| compound | space group | system | theory | quasi-particle gap from single-shot GW [eV] | expt. |
|---|---|---|---|---|---|
| ilmenite-type TiZnO3 | #148 | - | G₀W₀@r2SCAN | 5.04 | band gap = 3.1 eV |
| Tc2CdO8 | #164 | - | G₀W₀@r2SCAN | 6.04 | - |
| pyrochlore Pt2Y2O7 | - | - | G₀W₀@r2SCAN | 3.14 | - |
| AgNa2Sb | #63 | against: InP | G₀W₀@r2SCAN | 1.24 | - |
| NbKOI4 | #5 | - | G₀W₀@r2SCAN | 1.87 | - |
| AlAsSe3 | #36 | - | G₀W₀@r2SCAN | 1.57 | - |
| CaBiO3 | R3 | - | G₀W₀@r2SCAN | 3.26 | - |
| Ba2SrTeO6 | R-3 | - | G₀W₀@r2SCAN | 6.16 | - |
| CdMgSi2P4 | #82 | - | G₀W₀@r2SCAN | 2.31 | - |
| hexagonal GaNaCs2F6 | - | - | G₀W₀@r2SCAN | 11.10 | - |
| WPb2O5 | #12 | - | G₀W₀@r2SCAN | 4.54 | optical gap = 3.9 eV (at an unstated temperature, by ultraviolet and visible reflectance, on a powder) |
| monoclinic Sr2SiO4 | - | - | G₀W₀@r2SCAN | 7.60 | - |
| Nb4Ti3Ba8O24 | #164 | - | G₀W₀@r2SCAN | 3.67 | - |
| MoSr3O6 | #148 | - | G₀W₀@r2SCAN | 4.48 | - |
| GaMgAgTe3 | #20 | - | G₀W₀@r2SCAN | 2.00 | - |
| CdHgO2 | #12 | - | G₀W₀@r2SCAN | 2.00 | - |
| Al2GeSe | #115 | - | G₀W₀@r2SCAN | 1.49 | - |
| tetragonal Ti3Bi4O12 | - | - | G₀W₀@r2SCAN | 2.75 | Ti3Bi4O12 (phase not stated): band gap = 3.1 eV |
| PbCl2 | Fm-3m | - | G₀W₀@r2SCAN | 5.23 | PbCl2 (orthorhombic, Pnma): band gap = 4.86 eV (5 K, from n=1 and n=2 excitons, assumed hydrogenic, exciton series) |
| InSrBaSbO6 | #216 | - | G₀W₀@r2SCAN | 3.56 | - |
| B1 AlN | - | - | G₀W₀@r2SCAN | 6.89 | AlN (wurtzite, P63mc): band gap = 6.2 eV (300 K, direct) |
| ZnCd2S3 | #36 | - | G₀W₀@r2SCAN | 2.76 | - |
| Ca3SbBO3 | #194 | - | G₀W₀@r2SCAN | 3.66 | - |
| Cs2CO3 | #14 | - | G₀W₀@r2SCAN | 6.64 | - |